[r²SCAN] SrAg2GeS4 (Pmn21): volume = 24.1 Å³ per atom
[r2SCAN50] monoclinic CsRbH2BrCl3 (C2): volume = 29.4 Å³ per atom
[PET-OMat-S (machine-learned potential)] tetragonal CdHgZn2Te4 (cadmium mercury zinc telluride) (I-4): volume = 32.9 Å³ per atom
[rev-vdW-DF2] PbTe2 (Pnnm): volume = 40.2 Å³ per atom
[SevenNet-l3i5 (machine-learned potential)] monoclinic Hf2NiGeSi (C2/m): volume = 16.1 Å³ per atom
[EAM (force field)] Pd8Cu (I4/mmm): volume = 14.5 Å³ per atom
[MACE-MPA-0 (machine-learned potential)] tetragonal AgPbSeF (P4/nmm): volume = 21.1 Å³ per atom
[r²SCAN] orthorhombic CaTi2O4 (calcium titanium oxide) (Cmcm): volume = 10.7 Å³ per atom [experiment: volume 10.87 Å³/atom (diffraction)]
[r2SCAN+rVV10] orthorhombic Ni-Al compound Ni3Al (Pmmn): volume = 10.9 Å³ per atom
[EAM (force field)] rhombohedral Co-Ni-Cu compound Co4NiCu2 (R3m): volume = 11.3 Å³ per atom
[PET-OMat-S (machine-learned potential)] tetragonal TaWNb2Co6Al6 (I4mm): volume = 13.9 Å³ per atom
[r²SCAN] tetragonal Ga4Ge2SeS (I-4): volume = 23.0 Å³ per atom
[r2SCAN+D3(BJ)] monoclinic PdSnSe4 (palladium tin selenide) (P2/m): volume = 23.0 Å³ per atom
[r²SCAN] monoclinic Cu2ZrS3 (copper zirconium sulfide) (C2/m): volume = 18.8 Å³ per atom
[Stillinger-Weber (force field)] monoclinic Cd4ZnSTe4 (C2): volume = 30.9 Å³ per atom
[r²SCAN] TiNbSi4 (F222): volume = 14.3 Å³ per atom